a fit to the RPA's screening (on r²SCAN's bands) predicts that Cs<sub>2</sub>SbBrCl<sub>4</sub> (Cm, no. 8) has a screening wave vector of 1.20 Å⁻¹.

r2SCAN meta-GGA gives KSn<sub>2</sub>IrS<sub>6</sub> (P-31m, no. 162) a V/N of 28 Å³/atom.

r²SCAN+rVV10 gives Cs<sub>2</sub>TcBr<sub>4</sub>Cl (P4/mmm, no. 123) a magnetization M of 0.0 Bohr magnetons per atom.

Measurements on Cu3NbSe4 (P-43m) find a smallest direct gap of 2.45 eV (powder, optical absorption). r2SCAN meta-GGA gives sulvanite Cu<sub>3</sub>NbSe<sub>4</sub> (P-43m, no. 215) a computed minimum direct energy gap of 1.98 eV.

r²SCAN+rVV10 predicts that Cs<sub>2</sub>CrPS<sub>5</sub> (P2<sub>1</sub>/m, no. 11) has a computed minimum direct energy gap of 1.09 eV.

r2SCAN meta-GGA gives Pt<sub>2</sub>CuAl (Cmmm, no. 65) a V/N of 14 Å³/atom.

HSE06 hybrid DFT gives Rb<sub>2</sub>SbBrCl<sub>4</sub> (P1, no. 1) a computed bandgap energy of 4.1 eV.

r²SCAN+rVV10 predicts that Na<sub>2</sub>ZnSiS<sub>4</sub> (Pc, no. 7) has a V/N of 21 Å³/atom.

r²SCAN+rVV10 gives Y6Co2Bi (Immm) a heat of formation of -0.3 eV/atom.

r2SCAN meta-GGA gives AgZnVO4 (Pc) a V/N of 15 Å³/atom.

HSE06 hybrid DFT gives ordered PIBr (P-1, no. 2) a computed bandgap energy of 2.5 eV.

PBEsol+U+V (U and V by linear response) gives alpha-FeSO<sub>4</sub> a maximum local magnetic moment (PBEsol+U+V) of 3.44 μB.

r2SCAN meta-GGA gives Na<sub>3</sub>VO<sub>4</sub>·3H<sub>2</sub>O (R3, no. 146) a computed bandgap energy of 4.4 eV.

r²SCAN+D4 gives P<sub>3</sub>N<sub>4</sub>H<sub>2</sub>Br<sub>7</sub> (Cm, no. 8) a heat of formation of -0.4 eV/atom.

When LaSe (Fm-3m) is measured, the cohesive energy is 1062 kJ/mol (extrapolated to 0 K from high temperature, Knudsen effusion mass spectrometry). GGA-PBE predicts that NaCl-type LaSe has a crystal density of 6.36 g cm⁻³, a formation energy with respect to competing phases of -230 meV per atom, a cohesive energy (E<sub>coh</sub>) of 5.42 eV/atom and a density of states at the Fermi level of 0.68 per eV per atom.

r²SCAN+rVV10 gives AgSbI<sub>4</sub> (Imma, no. 74) a heat of formation of -0.3 eV/atom.